SnZrTe3 [#160] was studied in SevenNet-l3i5 (machine-learned potential), where its lowest zone-center optical phonon frequency (negative if imaginary) equals -29.53 cm^-1.
LaScAl2O6 [#123] was studied in r2SCAN+D3(BJ)-ATM, where its electron effective mass m* equals 0.83 m_e.
PtCdPb [#215] was studied in RPBE, where its ΔH_f equals -0.19 eV per atom.
Within GFN1-xTB (tight binding), Ni4GeSi3 [#38] (-0.75% (001) biaxial strain) is found to have an atomic volume of 13.3 A^3/atom.
A 2D sheet of SnSeTe was studied in DFT (PBEsol) (remark: without LO-TO splitting), where its top zone-centre optical mode equals 217 cm^-1.
Within DFT (PBE), Sn2SSe [#25] is found to have a calculated electronic band gap of 0.00 eV.
Within DFT (PBE), A15 Nb3Si [Pm-3n] (on the lattice of Nb3Ge) is found to have a calculated electronic band gap of 0.00 eV. In experiments on unstrained Nb3Si (Pm-3n), the band gap is 0 eV (a metal, no gap).
Within PET-OMat-S (machine-learned potential), NaRhO2 [#227] (remark: without LO-TO splitting) is found to have a top zone-centre optical mode of 518 cm^-1.
Within DFT (LDA), CdZnSeTe [#156] (+0.75% (11-20) biaxial strain) is found to have a calculated electronic band gap of 0.65 eV.
tetragonal GeO2 was studied in PET-MAD-S 1.6 (machine-learned potential), where its atomic volume equals 9.3 A^3/atom. Experimentally, it has a volume of 9.26 Å³/atom (diffraction).
Within HSEsol, Cs2TeCl6 [#225] (at p = 1 GPa) is found to have a calculated lowest direct band-gap energy E_dir of 3.444 eV.
fergusonite LaNbO4 (+1% (010) biaxial strain) was studied in HSE06@PBE, where its calculated lowest direct band-gap energy E_dir equals 5.788 eV. In experiments on unstrained LaNbO4 (monoclinic fergusonite, C2/c), the band gap is 4.35 eV (powder, UV-vis diffuse reflectance).